[DFT-LDA] zincblende indium(III) phosphide (F-43m, no. 216) (remark: doubtful): average ε_∞ = 12.20, static refractive index n(0) averaged over directions = 3.493 [experiment: electronic permittivity 9.6 (cubic), refractive index 3.45 (zincblende, 298 K)]
[r2SCAN meta-GGA] B1 magnesia, at a pressure of 10 GPa: average ε_∞ = 2.956, static refractive index n(0) averaged over directions = 1.719, signed birefringence (n_ε − n_ω) = 0.000 [experiment: MgO (fcc, Fm-3m) at ambient pressure: refractive index 1.736 (at 589 nm); MgO (rocksalt, Fm-3m) at ambient pressure: electronic permittivity 2.95 (single crystal, 295 K, infrared reflectance)]